Formula, Symmetry, measured, Method, Formation energy [eV per atom]
Ba8Bi5S, I-4, -, r2SCAN, -1.3
Tb2Ir2Sn, C2/c, -, r2SCAN, -0.9
ferroelectric LiNbO3, -, "formation enthalpy -1342 kJ/mol (rhombohedral, powder, 298 K, oxide melt solution calorimetry with thermochemical cycle)", r2SCAN+rVV10, -2.8
SbTe, P-3m1, -, rev-vdW-DF2, -0.1
Cu2InAlTe4, I-4, -, HSEsol, -0.4
Sr11Lu24HgO48, Imm2, -, r2SCAN, -3.5
CrCd16Sn15As24P8, P1, -, r2SCAN+rVV10, -0.2
KAg2AsSe4, I222, -, r2SCAN+rVV10, -0.4
La3SiBr3, Pm-3m, -, r2SCAN+rVV10, -1.6
Zr4C3, C2/m, -, r2SCAN, -0.8
NiTiTeO6, P-31c, -, r2SCAN+U, -1.9
MnFe14Co, R3m, -, r2SCAN, 0.0